## Na2HgSiS3Te (space group Cm, No. 8), fixed Ag2HgSiS3Te cell
r2SCAN+D3(BJ)-ATM results
calculated lowest direct band-gap energy E_dir: 1.503 eV

## Ti4ZnInN2 (space group P-6m2, No. 187), -3% uniaxial deformation along [1-100]
PET-MAD-S 1.6 (machine-learned potential) results
remark: without LO-TO splitting
highest optical phonon frequency at Γ: 617 cm⁻¹

## HgGeCl6 (space group R-3, No. 148)
DFT-r2SCAN results
mass density: 4.240 g/cm3
avg. NN distance rNN: 2.364 Å
length of lattice vector a: 6.223 Å
c: 17.02 Å
mean distance d_avg of the 6 nearest atoms from the Ge site: 2.316 Å

## AgCd2InSe2S2 (space group Fmm2, No. 42)
DFT-HSE06 results
calculated E_gap: 1.5 eV

## Al7P2AsSb4 (space group R3m, No. 160)
DFT-r2SCAN results
mean atomic volume: 26 A^3/atom

## BN (space group F-43m, No. 216), +2.4% uniaxial deformation along [111]
SCAN results
calculated lowest direct band-gap energy E_dir: 8.730 eV
measured: BN (hexagonal (layered), P63/mmc): smallest direct gap = 6.42 eV (film, 300 K, photocurrent excitation spectroscopy)

## Ge4Si3C (space group Pm, No. 6)
DFT (LDA) results
DOS within ~0.2 eV of EF: 0.121 states/eV per atom

## ReO3 (space group P4/mmm, No. 123)
rev-vdW-DF2 results
DOS within ~0.4 eV of EF: 0.218 states/eV per atom
relative total energy (Pm-3m phase taken as zero): -3.29 meV/atom

## Ni2CuZn4 (space group I4/mmm)
DFT-HSE06 results
remark: without LO-TO splitting
highest optical phonon frequency at Γ: 260 cm⁻¹

## Cu4Sn (space group I4/m, No. 87)
AM05 results
DOS within ~0.2 eV of EF: 0.255 states/eV per atom

## Si7C (space group I-42m, No. 121)
DFT (LDA) results
mean atomic volume: 17 A^3/atom

## Hg3In3As2PSe3 (space group Cm, No. 8), biaxially strained by +3% in the (010) plane
AM05 results
energy difference ΔE with respect to the unstrained lattice: 15.14 meV/atom
mean in-plane stress σ∥ (positive = tensile): 2.756 GPa

## MgH2CdO2Cl2 (space group P3m1)
DFT-PBEsol results
mean atomic volume: 14 A^3/atom

## Sr2AuGa3 (space group P-6m2, No. 187)
DFT-r2SCAN results
product of resistivity and electron mean free path along the c direction: 14.54 10⁻¹⁶ Ω m²

## HgZn3Te3S (space group Cm)
r2SCAN+D3(BJ) results
E_form: -0.5 eV per atom

## CuSiO3 (space group Pmma, No. 51), -3% uniaxial deformation along [010]
HSE06+D3(BJ) results
remark: not the ground state
mean atomic volume: 11 A^3/atom
measured: unstrained CuSiO3 (R-3): volume = 15.50 Å³/atom (diffraction)

## K2VCl3F (space group Immm, No. 71)
DFT-PBEsol results
remark: not the ground state
E_form: -1.9 eV per atom

## dehydroxylated pyrophyllite (Al2Si4O11) (space group P-1), +1.5% uniaxial strain along [010], other dimensions held
rVV10 results
energy difference ΔE with respect to the unstrained lattice: 1.760 meV/atom
uniaxial tensile stress (negative in compression): 2.904 GPa

## orthorhombic ZnGeN2 (space group Pna21)
HSE06+BSE results
refractive index n at 589 nm with electron-hole interaction: 2.453
measured: ZnGeN2 (Pna21): refractive index = 2.46 (film, at 632.8 nm, along c, ellipsometry)

## Na5Sn2 (space group R-3m)
DFT-HSE06 results
calculated E_gap: 0.0 eV

## L12 TiCo3 (space group Pm-3m, No. 221), (110)-plane biaxial strain: +2.4%, cell clamped out of plane
BLYP+SOC results
net magnetic moment μ: 0.7 Bohr magnetons per atom

## YbIn2Sb2 (space group P-3m1, No. 164)
rVV10 results
remark: doubtful: it relaxed to a cell whose proportions differ from the given one's by over 8%
E_form: -0.3 eV per atom

## GePb2Te3 (space group P-3m1, No. 164)
DFT-HSE06 results
calculated lowest direct band-gap energy E_dir: 1.028 eV

## MgZn2SeTe2 (space group Imm2, No. 44)
DFT-PBEsol results
mean atomic volume: 27 A^3/atom

## B2 RhAl (space group Pm-3m, No. 221), biaxially strained by -2% in the (111) plane
DFT-HSE06 results
minimum optical phonon frequency ω_min at the Γ point (imaginary modes negative): 266.3 cm⁻¹

## Al2CS (space group P-4m2, No. 115)
PBE0 results
calculated E_gap: 1.9 eV

## Ta3Ga2B2 (space group Immm, No. 71)
DFT-HSE06 results
E_form: -0.3 eV per atom

## RbSnAlF6 (space group P1, No. 1)
DFT-PBEsol results
remark: without LO-TO splitting
highest optical phonon frequency at Γ: 603 cm⁻¹

## RbBeCl3 (space group Cmc2_1, No. 36), +1.6% uniaxial deformation along [001]
PET-OMat-S (machine-learned potential) results
mean atomic volume: 30 A^3/atom

## In6Sb2SeS3 (space group Amm2, No. 38)
PET-OMAD-S (machine-learned potential) results
remark: doubtful: the cell and its end members may not have kept one structure
enthalpy of mixing ΔH_mix from the I4/mmm end members In3SbSe2 and In3SbS2: 1.185 meV/atom

## Ta2HfB6 (space group P6/mmm)
DFT-r2SCAN results
E_form: -0.8 eV per atom

## Ta3Au (space group Cmmm, No. 65)
MS-B86bl results
DOS within ~0.2 eV of EF: 0.787 states/eV per atom
average Fermi velocity: 4.085 10⁵ m/s